DFT results

Pb₂SeS in P4/mmm, (110) surface, 12.2 Å thick film
functional: LDA
IP: 4.8 eV

Al₃Ru₂ in I4/mmm, (001) surface, 7.1 Å thick film
functional: PBEsol
remark: doubtful: the k-mesh, or the interpolation on it, may be too coarse
WF: 3.4 eV

TiO, slab model of the (101̄1) surface, thickness of about 7 Å, with substitution of the outermost O by N
functional: LDA
net spin moment: 0.0 μB/atom

Al₆Ag₃Ni in P3̄m1
functional: PBE
volume: 17 Å^3/atom

GeS₂ in P4₂/nmc, free-standing 2D crystal, thickness of 2 layers
functional: PBE+D3(BJ)
IP: 5.6 eV

NaSi₂N₃ in Cmc2₁, (110) surface, 9.5 Å thick film
functional: PBE
theoretical bandgap: 3.2 eV

Zr₂Hf₃S₃Se₇ in P3m1, substitutional chlorine on the sulfur site (Cl_S) (site 3 of 3), on 1 of 9 sublattice sites
functional: rVV10
ΔE_sub: 0.0 eV

Ge₅Si₉ in R3m, substitutional bismuth on the germanium site (Bi_Ge) (site 3 of 5), x_Bi = 6.67%
functional: PBEsol
unit cell dimension a: 3.915 Å
c: 67.10 Å
mean distance between the dopant and its 4 nearest neighbours: 2.654 Å
lattice volume change on a per-atom basis: 1.412 %

ScBSe₃ in I4̄m2
functional: PBEsol
theoretical bandgap: 0.0 eV

kesterite ZnCu₂SiSe₄, substitutional indium on the zinc site (In_Zn), on 1 of 4 sublattice sites
functional: LDA
remark: doubtful: it includes the strain energy of another functional's geometry
ΔE_sub: 1.5 eV

wurtzite MgS, (101̄0) surface, 13.9 Å thick film
functional: WC
IP: 6.4 eV

ZnCdCl₄ in C2/m, free-standing 2D crystal, thickness of 2 layers
functional: PBE+D3(BJ)
theoretical min. direct gap: 3.920 eV

In₃Mg in I4/mmm, (100) surface, 6.9 Å thick film
functional: PBE+D3(BJ)
theoretical bandgap: 0.0 eV

Al₆Ca₃SrO₁₃ in R3m
functional: PBE
remark: doubtful: it includes the strain energy of another functional's geometry
energy relative to the composition-weighted average of Ca₄Al₆O₁₃ and Sr₄Al₆O₁₃ in their I4̄3m forms: 3.171 meV atom⁻¹

SnS₂ in Fd3̄m, (001) surface, 7.8 Å thick film
functional: HSE06@PBE
IP: 6.6 eV
lab value: SnS2 (2H polytype, hexagonal layered, P-3m1): ionisation energy 6.44 eV (single crystal, (001) face, 300 K, XPS valence band and secondary electron cut-off)

ZnMgCl₄ in P4̄m2, substitutional selenium on the chlorine site (Se_Cl) (next to 2 Zn), x_Se = 12.5%
functional: LDA
total spin magnetic moment of the cell: 1 μB
maximum site-projected spin moment: 0.410 μB

BiSbS3 in C2/m, sheet, 1 layer
functional: PBE+D3(BJ)
harmonic average of the effective mass of holes over crystal directions: 0.602 m₀

HfMgN₂ in I4̄2d, substitutional aluminum on the hafnium site (Al_Hf), on 1 of 8 sublattice sites
functional: PBE
unit cell dimension a: 4.823 Å
c: 9.620 Å
mean distance between the dopant and its 4 nearest neighbours: 1.932 Å
lattice volume change on a per-atom basis: -1.832 %

WSSe, Bi substituting for Se in a sheet, 14.3% Bi
functional: r²SCAN
theoretical largest gap near EF: 1.473 eV
theoretical energy gap between occupied and unoccupied states: 0.000 eV

gamma-CuTi, (001) surface, 5.9 Å thick film
functional: LDA
remark: doubtful: it includes the strain energy of another functional's geometry
surface energy per unit area: 3.0 J/m^2

orthorhombic NiGe in Pnma
functional: LDA
volume: 13 Å^3/atom
lab value: volume 13.40 Å³/atom (diffraction)

Ti3Ni3Cd2Si in Amm2
functional: MACE-MPA-0 (machine-learned potential)
volume: 15 Å^3/atom

NbTaN₂ in P321
functional: r²SCAN
density of states within about 0.4 eV of the Fermi energy: 0.116 states/eV per atom

MoTiN₂ in P3̄m1, (101̄0) surface, 9.8 Å thick film
functional: PET-OMat-S (machine-learned potential)
surface energy per unit area: 1.5 J/m^2

YScAlN3 in P1, neutral Sc-on-Y antisite (site 2 of 2), 24-atom cell
functional: PBE0
theoretical largest gap near EF: 2.200 eV
theoretical energy gap between occupied and unoccupied states: 2.200 eV

AlGaInSb₃ in Imm2
functional: PBEsol
theoretical bandgap: 0.2 eV

SiO₂, slab model of the (0001) surface, thickness ≈ 13 Å
functional: HSE06@PBE
theoretical min. direct gap: 5.782 eV

MoN in P6₃/mmc
functional: PBEsol
density of states within about 0.2 eV of the Fermi energy: 0.381 states/eV per atom

MoTaN₂ in P3̄m1
functional: PBE
density of states within about 0.4 eV of the Fermi energy: 0.391 states/eV per atom

Fe2NiB3 in Cmcm
functional: PBE
density of states within about 0.4 eV of the Fermi energy: 0.577 states/eV per atom
spin polarization near the Fermi level: -29.28 %
maximum site-projected spin moment: 1.262 μB

Ti in Fm-3m, (001) surface, 6.2 Å film
functional: PBEsol
WF: 4.1 eV
lab value: Ti (phase not stated): work function 4.16 eV (thermal work function, thermionic)

SnGaIn₂Ti₁₂ in P6̄m2
functional: PET-MAD-S 1.6 (machine-learned potential)
G_VRH: 48.81 GPa
isotropic Young's modulus in the Voigt–Reuss–Hill (VRH) scheme: 128.6 GPa
elastic stiffness coefficient c11: 181.2 GPa
elastic stiffness coefficient c12: 107.2 GPa
elastic stiffness coefficient c13: 64.79 GPa
elastic stiffness coefficient c33: 218.3 GPa